Computed values

- tetragonal thorium nickel silicide (ThNi2Si2) in I4/mmm: PET-OMat-S (machine-learned potential) elastic constant C44 81.68 GPa, Poisson's ratio (Hill average) 0.290, longitudinal speed of sound in a polycrystal 5.380 km/s, transverse speed of sound in a polycrystal 2.925 km/s, elastic Debye temperature 386.6 K
- rock-salt YN in Fm-3m: DFT-LDA volume 14 Å³ per atom [measured: volume 14.50 Å³/atom (diffraction)]
- tetragonal calcium titanium tantalum oxide (Ca2TiTaO6) in P4/mmm: MACE-MPA-0 (machine-learned potential) lowest optical phonon at the zone centre (negative if imaginary) -84.34 cm⁻¹
- CaB6 in Pm-3m: DFT (PBE) lattice constant a 4.148 Å, density 2.442 g/cm³, mean distance to the nearest neighbour 1.870 Å, shortest distance from B to its first shell of neighbours 1.673 Å, longest distance from B to its first shell of neighbours 1.750 Å [measured: a = 4.144 Å (CaB6 type), density 2.49 g/cm³ (298 K)]
- orthorhombic zirconium titanium silicide (ZrTiSi2) in Pmmm: DFT (PBEsol) (remark: without LO-TO splitting) highest zone-center phonon frequency 373 cm⁻¹
- rhombohedral Ag1 Br1 I1 K1 in R3m, external pressure of 1.5 GPa: DFT (PBE) change in volume -6.509 %
- monoclinic zirconium hafnium oxide (ZrHfO4) in P2/c, keeping the ZrTiO4 lattice: DFT (PBE) (remark: doubtful) hole mass (harmonic mean over directions) 1.255 m_e
- Nd4NiGa18 in I4/mmm: DFT (PBE) lattice constant a 4.405 Å, lattice constant c 46.96 Å